Crystal  Space group  Case  Theory  Remark  Result  experiment
In3Al2AsSb4  Imm2  neutral point defect Sb_In (site 3 of 3), 30-atom supercell, elemental reference states  r2SCAN+D4  doubtful: it includes the strain energy of another functional's geometry  defect formation enthalpy ΔHf 1.9 eV  -
A15 V3Al  -  point defect Pd_Al, 1 in every 8 substituted  PBEsol  -  near-Fermi-level density of states (DOS, window half-width ≈ 0.4 eV) 1.366 states/eV per atom; largest local magnetic moment (spin contribution) 0.000 Bohr magnetons  -
Mg8SeTe7  Pmm2  -  PET-OMat-S (machine-learned potential)  -  Hill shear modulus 12.07 GPa; VRH Young's modulus 32.52 GPa; ν (Hill average) 0.347; longitudinal sound speed in the polycrystalline material 3.775 km s⁻¹; polycrystalline transverse sound velocity 1.828 km s⁻¹; Debye temperature derived from elastic moduli 189.7 K  -
MnSe  P6_3/mmc  -  HSE06  not the ground state  largest local magnetic moment (spin contribution) 4.392 Bohr magnetons  -
Fe11Ge5  Pm-3m  neutral point defect V_Fe (next to 8 Fe), 32-atom simulation cell, Ge-rich chemical potentials  r2SCAN+rVV10  doubtful: it includes the strain energy of another functional's geometry  defect formation enthalpy ΔHf 0.6 eV  -
L10 NiPt  P4/mmm  -  r2SCAN+rVV10  -  near-Fermi-level density of states (DOS, window half-width ≈ 0.4 eV) 1.020 states/eV per atom; spin polarization around the Fermi energy -59.19 %; largest local magnetic moment (spin contribution) 0.955 Bohr magnetons  Ni0.5Pt0.5 (alloy, Fm-3m): ordered moment 0.28 μB (for Ni, magnetic diffuse neutron scattering)
RuRhNi2 (100)  I-4m2  5.4-Å-thick slab  HSE06  -  electron work function 4.9 eV  -
Sr3Zr2RuO9  P4/mmm  point defect Y_Sr (site 1 of 2), 1 in every 6 substituted  PBEsol  -  substitutional energy -0.2 eV  -
Pb5SnTe6  P2/m  neutral point defect Te_Pb (site 2 of 3), cell size N_atoms = 24  vdW-DF-C09  -  calculated energy of the lowest unoccupied state relative to the highest occupied state 0.000 eV  -
Zn3Mo2O9  P21/m  -  MS0  -  calculated largest gap near EF 3.137 eV; calculated energy of the lowest unoccupied state relative to the highest occupied state 3.137 eV  -
Ti4Pt4Ge3Si  R3m  Cu substituting for Pt (site 4 of 4), 1 in 12  HISS  doubtful: the cells may be in different spin or electronic states, so their differences needn't come from the stated change  calculated largest gap near EF 1.028 eV; total spin moment ms of the cell 0.500 Bohr magnetons; largest local magnetic moment (spin contribution) 0.185 Bohr magnetons  -
MoO2Cl2  -  N substituting for O (site 2 of 2) in a sheet, 1 in 8  r2SCAN+rVV10  -  VBM depth below vacuum 8.0 eV  -
SrRuFeO6  P312  (11-20) surface, 10.1 Å film  r2SCAN  -  CBM depth below vacuum 5.6 eV  -
InSb  P4_2/mnm  -  PBEsol  -  volume 37 Å^3/atom  InSb (F-43m): volume 33.98 Å³/atom (diffraction)
MnFe14Ga  Cmmm  neutral point defect V_Fe (site 6 of 6), cell size N_atoms = 32  r2SCAN+rVV10  -  near-Fermi-level density of states (DOS, window half-width ≈ 0.4 eV) 0.730 states/eV per atom; spin polarization around the Fermi energy -54.52 %; total spin moment ms of the cell 77.7 Bohr magnetons; largest local magnetic moment (spin contribution) 3.449 Bohr magnetons  -
BeZn3S4  P-43m  -  r2SCAN  -  ΔEf -1.0 eV atom⁻¹  -
Ti2SiAsTe2  -  neutral Te vacancy in a sheet, 24-atom cell  HISS  -  near-Fermi-level density of states (DOS, window half-width ≈ 0.4 eV) 0.339 states/eV per atom  -
Al6C3N2  R-3m  point defect Br_C (4-fold site), 1 in every 9 substituted  PBEsol  -  substitutional energy 2.4 eV  -
ScAg8  I4/mmm  (110) surface, 12.2 Å film  r2SCAN+SOC  -  electron work function 4.1 eV  -
Cs4RuO4  -  (010) film, about 13 Å thick (on the ordered crystal's own axes)  PBEsol  -  net magnetic moment μ 0.2 μB per atom  -
michenerite (PdBiTe)  -  (001) surface plane, 13.3-Å-thick slab  optB88-vdW  -  near-Fermi-level density of states (DOS, window half-width ≈ 0.2 eV) 0.480 states/eV per atom  -
Au4Cu5Zn (100)  C2/m  13.4-Å-thick slab  PBEsol  -  specific surface energy 1.4 J/m²  -
K2LiRhH6  Fm-3m  -  PET-OMAD-S (machine-learned potential)  -  volume 12 Å^3/atom  -
Hf3Mn2Fe (101)  P4/mmm  11.8-Å-thick slab  WC  -  electron work function 2.8 eV  -
MnNb2S6  -  neutral point defect V_S (site 2 of 3) in a sheet, cell size N_atoms = 27  HSE06  not the ground state  total spin moment ms of the cell 9.96 Bohr magnetons; largest local magnetic moment (spin contribution) 3.822 Bohr magnetons  -
Sc4InGeC2 (11-20)  P-6m2  6.6-Å-thick slab  LDA  -  electron work function 3.0 eV  -
ordered Mo0.75W0.25Rh2  Cm  -  r2SCAN  -  average distance from Mo to its 12 nearest neighbors 2.717 Å; average distance from W to its 12 nearest neighbors 2.716 Å  -
Ti5Co3Al2  P4/mmm  (110) surface, 4.0 Å film  EAM (force field)  -  specific surface energy 1.5 J/m²  -
ZrCd  P4/nmm  (110) surface, 8.7 Å film  r2SCAN  -  mean nearest-neighbor separation 3.023 Å; film thickness measured between the outermost atomic centers 6.511 Å; shortest nearest-neighbor distance 3.010 Å  -
TaO2F  Imma  point defect Nb_Ta, 1 in every 8 substituted  r2SCAN  doubtful  substitutional energy 0.7 eV  -
Cs2NaNbOF5  I4mm  -  r2SCAN+SOC  doubtful: the average over energy may be far from the value at the Fermi level itself, and can even change the other way  near-Fermi-level density of states (DOS, window half-width ≈ 0.4 eV) 0.281 states/eV per atom  -
PbSnO3  R3c  -  MACE-MPA-0 (machine-learned potential)  -  Hill shear modulus 57.99 GPa; VRH Young's modulus 148.0 GPa; elastic stiffness coefficient c11 215.9 GPa; elastic stiffness coefficient c12 97.45 GPa; elastic stiffness coefficient c13 54.62 GPa; elastic stiffness coefficient c33 165.8 GPa  -